Computed values

TiMnRh2 intermetallic (space group P4/mmm), neutral titanium vacancy, 32-atom cell, from the pure elements
functional: r2SCAN+rVV10
remark: doubtful: it includes the strain energy of another functional's geometry
E_form: 3.7 eV

NiAu2CuSn2 intermetallic (space group Immm), (001) facet, 12.7 Å film
functional: r²SCAN
mean nearest-neighbour distance: 2.670 Å
distance between the top and bottom atomic planes of the slab: 10.27 Å
minimum interatomic distance: 2.605 Å

wurtzite GaP (space group P63mc), calcium substituting for gallium, 1 in 18
functional: WC
remark: doubtful
net spin magnetisation per cell: 0.256 Bohr magnetons
maximum spin magnetic moment on a single atom: 0.018 Bohr magnetons

hafnium zirconium tantalum sulfide (HfZrTaS6) (space group P312), freestanding sheet, 2 layers
functional: rVV10
mean density of states in a window of roughly ±0.2 eV centred on E_F: 0.436 states/eV per atom

MgSc3Ru2 (space group P4/mmm), Ag substituting for Mg, 11.1% Ag
functional: r²SCAN
mean density of states in a window of roughly ±0.4 eV centred on E_F: 0.561 states/eV per atom

Ta2Rh3 intermetallic (space group Fdd2), neutral oxygen at an interstitial site, 30-atom cell
functional: r²SCAN
mean density of states in a window of roughly ±0.4 eV centred on E_F: 0.585 states/eV per atom

Al2CO (space group I-42d)
functional: rVV10
hole eff. mass (directional harmonic avg.): 1.342 m0

Pb4Sn2SeTe5 (space group P3m1), gold substituting for lead (site 4 of 4), 1 in 12
functional: HSE06
calculated largest gap near E_F: 0.627 eV
calculated gap between the highest occupied and lowest unoccupied levels: 0.000 eV

chalcopyrite AgInSe2(110) surface, 6.4 Å film
functional: r²SCAN
EA: 4.2 eV

B20 NiSi (space group P213), C substituting for Si, 1 in 16
functional: GGA-PBEsol
mean density of states in a window of roughly ±0.4 eV centred on E_F: 0.334 states/eV per atom

copper indium gallium selenide (CuInGa4Se8) (space group P-42m), neutral hydrogen at an interstitial site, 28-atom cell
functional: HSE06
calculated largest gap near E_F: 1.158 eV
calculated gap between the highest occupied and lowest unoccupied levels: 0.000 eV

strontium copper zinc antimonide (Sr3Cu2Zn2Sb4) (space group P-3m1), mercury substituting for zinc, 1 in 6
functional: SevenNet-l3i5 (machine-learned potential)
ΔE_sub: 0.3 eV

Rb3MnH5 (space group I4/mcm), Cr substituting for Mn, 1 in 4
functional: HSE06
remark: not the ground state
calculated gap between the highest occupied and lowest unoccupied levels: 1.776 eV
net spin magnetisation per cell: 19 Bohr magnetons
maximum spin magnetic moment on a single atom: 4.391 Bohr magnetons

iron aluminum silicide (Fe5Al4Si) (space group P4/mmm)
functional: PBEsol+DMFT
maximum long-time d-shell magnetic moment in the paramagnetic phase: 0.572 Bohr magnetons
largest instantaneous d-electron local moment: 1.719 Bohr magnetons
m*/m_band: 1.612

dysprosium silver antimonide (DyAgSb2) (space group P4/nmm)
functional: PBEsol+SOC
magnetic moment: 1.2 μB/atom
measured: saturation moment per atom = 2.525 μB (in a saturating field, in the basal plane, 2 K, magnetisation)

zirconium tantalum carbide (Zr3Ta5C8) (space group C2/m), neutral tantalum vacancy (site 1 of 3), 48-atom cell
functional: r2SCAN+SOC
mean density of states in a window of roughly ±0.4 eV centred on E_F: 0.247 states/eV per atom

Y8C3NS4 (space group R-3m), neutral yttrium self-interstitial, 32-atom cell, from the pure elements
functional: mBEEF
remark: doubtful: it includes the strain energy of another functional's geometry
E_form: 6.6 eV

zirconium iridium phosphide (ZrIr5P) (space group P4/mmm), neutral phosphorus vacancy, 28-atom cell
functional: r²SCAN
mean density of states in a window of roughly ±0.4 eV centred on E_F: 0.763 states/eV per atom

CrPt5 intermetallic (space group P4/mmm)
functional: HSE06
mean density of states in a window of roughly ±0.2 eV centred on E_F: 0.670 states/eV per atom
spin polarisation near the Fermi level: 48.21 %
maximum spin magnetic moment on a single atom: 3.100 Bohr magnetons

tantalum niobium oxide (TaNb2O6) (space group P42/mnm), (001) facet, 8.7 Å film
functional: optB88-vdW
mean density of states in a window of roughly ±0.2 eV centred on E_F: 0.431 states/eV per atom

MgPd7As2Te2 (space group I4/mmm), silicon substituting for arsenic, 1 in 4
functional: GGA-PBEsol
ΔE_sub: 0.0 eV

ZrNb2Ti3Ge2Si (space group Amm2)
functional: LDA
remark: doubtful: it includes the strain energy of another functional's geometry
ΔE_f: -0.7 eV atom⁻¹

Sc6SeS5 (space group C2/m)
functional: SevenNet-l3i5 (machine-learned potential)
volume per atom: 18 Å³ per atom

α-WC, gold substituting for tungsten, 1 in 18
functional: HSE12s
mean density of states in a window of roughly ±0.4 eV centred on E_F: 0.154 states/eV per atom